Computed values

Q: What does PBE give for CsCl-type RuAl (remark: without LO-TO splitting)?
A: The highest phonon wavenumber at q = 0 (without LO–TO splitting) is 309 cm-1.

Task: estimate the PET-MAD-S 1.6 (machine-learned potential) result for ordered Cd₀.₂₅Hg₀.₇₅Se in P4̄3m, no. 215 (biaxial ε∥ = -1%, (001) plane) (remark: without LO-TO splitting).
Answer: highest phonon wavenumber at q = 0 (without LO–TO splitting) 175 cm-1

Q: What does PBE give for HfPtSi in F-43m (on the lattice of TiPtSi) (remark: without LO-TO splitting)?
A: The highest phonon wavenumber at q = 0 (without LO–TO splitting) is 304 cm-1.

Q: What does PBEsol give for TiSiO4 in Cmmm (remark: without LO-TO splitting)?
A: The highest phonon wavenumber at q = 0 (without LO–TO splitting) is 849 cm-1.

Q: What does SevenNet-0 (machine-learned potential) give for Ni₂IrSi₆ in P3̄m1, no. 164 (remark: without LO-TO splitting)?
A: The highest phonon wavenumber at q = 0 (without LO–TO splitting) is 353 cm-1.

Task: estimate the PET-OMat-S (machine-learned potential) result for MnCoAlSi in F-43m (+1.5% uniaxial strain along [111], other dimensions held) (remark: without LO-TO splitting).
Answer: highest phonon wavenumber at q = 0 (without LO–TO splitting) 356 cm-1

Q: What does PBE give for Fe3Si in Pm-3m (remark: without LO-TO splitting)?
A: The highest phonon wavenumber at q = 0 (without LO–TO splitting) is 337 cm-1.

Task: estimate the MACE-MPA-0 (machine-learned potential) result for ordered ScAl₀.₅Ga₀.₅O₃ in R3, no. 146 (remark: without LO-TO splitting).
Answer: highest phonon wavenumber at q = 0 (without LO–TO splitting) 644 cm-1

When unstrained ZnS (F-43m) is measured, the highest zone-centre phonon is 277 cm⁻¹ (Raman scattering at room temperature).
Task: estimate the PBEsol result for 4H-ZnS in P63mc (+3% shear strain between [11-20] and [1-100]) (remark: without LO-TO splitting).
Answer: highest phonon wavenumber at q = 0 (without LO–TO splitting) 338 cm-1

Task: estimate the PET-MAD-S 1.6 (machine-learned potential) result for AuHf₂ in I4/mmm, no. 139 (remark: without LO-TO splitting).
Answer: highest phonon wavenumber at q = 0 (without LO–TO splitting) 155 cm-1

Q: What does PET-MAD-S 1.6 (machine-learned potential) give for MgPb₃Se₄ in R3̄m, no. 166 (remark: without LO-TO splitting)?
A: The highest phonon wavenumber at q = 0 (without LO–TO splitting) is 242 cm-1.

Task: estimate the PBEsol result for ordered Sc₀.₅In₀.₅N in P3m1, no. 156 (remark: without LO-TO splitting).
Answer: highest phonon wavenumber at q = 0 (without LO–TO splitting) 561 cm-1

Task: estimate the PBEsol result for AgWO3 in Pm-3m (remark: without LO-TO splitting).
Answer: highest phonon wavenumber at q = 0 (without LO–TO splitting) 641 cm-1

Q: What does EAM (force field) give for PdNi in P6₃/mmc, no. 194 (remark: without LO-TO splitting)?
A: The highest phonon wavenumber at q = 0 (without LO–TO splitting) is 254 cm-1.

Task: estimate the LDA result for ordered Sn₀.₅Si₀.₅O₂ in Cmmm, no. 65 (remark: without LO-TO splitting).
Answer: highest phonon wavenumber at q = 0 (without LO–TO splitting) 847 cm-1

When unstrained InP (zinc blende, F-43m) is measured, the highest zone-centre phonon is 305 cm⁻¹ (single crystal, 300 K, Raman scattering).
Task: estimate the PBE+D3(BJ) result for zinc-blende InP (uniaxially strained by +2% along [111]) (remark: without LO-TO splitting).
Answer: highest phonon wavenumber at q = 0 (without LO–TO splitting) 296 cm-1